1. Na<sub>2</sub>CuAlAs<sub>2</sub> (space group Pccm, orthorhombic): hybrid DFT (HSE06) calculated least direct gap 1.34 eV
2. K<sub>4</sub>PtS<sub>2</sub> (space group R-3m, rhombohedral): hybrid DFT (HSE06) calculated least direct gap 2.33 eV, density 3.21 g/cm³, energy above competing phases 4 meV/atom
3. InTaOBr4 (space group C2): HSE06+D3 calculated least direct gap 1.92 eV, density 5.74 g/cm³, energy above competing phases 31 meV/atom
4. ZnCr2TeSe3 (space group Imm2): DFT (r2SCAN) calculated least direct gap 0.97 eV
5. HfMoO<sub>4</sub>(TeO<sub>3</sub>) (space group Cm, monoclinic), non-spin-polarized: DFT (r2SCAN) calculated least direct gap 4.24 eV
6. BeHfN<sub>2</sub> (space group P2<sub>1</sub>/c, monoclinic): DFT (r2SCAN) calculated least direct gap 2.81 eV, calculated band gap with spin-orbit coupling 2.59 eV
7. pirquitasite (silver zinc tin sulfide) (space group I-4, tetragonal): hybrid DFT (HSE06) calculated least direct gap 1.64 eV
8. AgBI<sub>4</sub> (space group P-42c, tetragonal): r2SCAN+rVV10 calculated least direct gap 2.27 eV
9. LuYCl<sub>6</sub> (space group P-6, hexagonal): hybrid DFT (HSE06) calculated least direct gap 5.25 eV
10. lead tin fluoride (PbSnF<sub>4</sub>) (space group P2<sub>1</sub>, monoclinic): DFT (r2SCAN) calculated least direct gap 3.86 eV; vs experimental value: PbSnF4 (fluorite, Fm-3m): band gap = 3.5 eV (quenched to room temperature)
11. rhombohedral arsenic telluride: hybrid DFT (HSE06) calculated least direct gap 0.59 eV; vs experimental value: As2Te3 (C2/m): band gap = 1.0 eV (298 K)
12. HSi<sub>2</sub>O<sub>3</sub>Br (space group P1, triclinic): hybrid DFT (HSE06) calculated least direct gap 7.19 eV
13. Na<sub>3</sub>InP<sub>2</sub> (space group I-42d, tetragonal): hybrid DFT (HSE06) calculated least direct gap 1.51 eV; vs experimental value: Na3InP2 (P21/c): band gap = 1.37 eV (powder, UV-Vis reflectance)
14. CsCaAs (space group P4/nmm, tetragonal): hybrid DFT (HSE06) calculated least direct gap 2.41 eV
15. BaLa<sub>2</sub>Se<sub>4</sub> (space group I-42d, tetragonal): hybrid DFT (HSE06) calculated least direct gap 2.62 eV
16. BiGaO<sub>3</sub> (space group Pc, monoclinic): HSE06+D3 calculated least direct gap 4.13 eV, calculated band gap with spin-orbit coupling 3.29 eV, density 8.62 g/cm³, energy above competing phases 21 meV/atom
17. PH3BrCl3 (space group P1), no spin: r2SCAN+D4 calculated least direct gap 2.94 eV
18. TlPrAg<sub>2</sub>Te<sub>3</sub> (space group R3m, rhombohedral): hybrid DFT (HSE06) (remark: 4f levels left out) calculated least direct gap 1.48 eV
19. LaTiF7 (space group Pmmn): hybrid DFT (HSE06) calculated least direct gap 6.21 eV
20. Ra<sub>2</sub>LuTaO<sub>6</sub> (space group Fm-3m, cubic): hybrid DFT (HSE06) calculated least direct gap 5.12 eV
21. KFe(CO<sub>3</sub>)<sub>2</sub> (space group Pa-3, cubic): DFT (r2SCAN) calculated least direct gap 1.53 eV
22. HgSnF<sub>8</sub> (space group C2/m, monoclinic): hybrid DFT (HSE06) calculated least direct gap 3.74 eV
23. SbI3Cl6 (space group Pmmn): HSEsol calculated least direct gap 2.22 eV, calculated band gap with spin-orbit coupling 2.10 eV, density 2.42 g/cm³, energy above competing phases 28 meV/atom
24. K<sub>2</sub>ZnPo<sub>2</sub> (space group Ibam, orthorhombic): hybrid DFT (HSE06) calculated least direct gap 2.04 eV
25. Ba(OH)Cl·H<sub>2</sub>O (space group P2<sub>1</sub>/m, monoclinic): hybrid DFT (HSE06) calculated least direct gap 5.79 eV
26. NiFe<sub>2</sub>TiO<sub>6</sub> (space group R3, rhombohedral): r2SCAN+U calculated least direct gap 2.45 eV
27. Tl<sub>2</sub>AgVS<sub>4</sub> (space group Fddd, orthorhombic): hybrid DFT (HSE06) calculated least direct gap 2.06 eV
28. SbO<sub>2</sub>F (space group Cmc2<sub>1</sub>, orthorhombic): hybrid DFT (HSE06) calculated least direct gap 3.56 eV
29. KTlTe<sub>2</sub> (space group I-4, tetragonal): hybrid DFT (HSE06) calculated least direct gap 0.56 eV
30. ScPaF<sub>8</sub> (space group Pm-3m, cubic): hybrid DFT (HSE06) calculated least direct gap 5.89 eV
31. Cs2S2O6 (space group P63mc): DFT (PBE) calculated least direct gap 5.07 eV
32. TlCu<sub>3</sub>S<sub>2</sub> (space group P6<sub>3</sub>/mmc, hexagonal): hybrid DFT (HSE06) calculated least direct gap 2.26 eV, density 4.82 g/cm³, energy above competing phases 25 meV/atom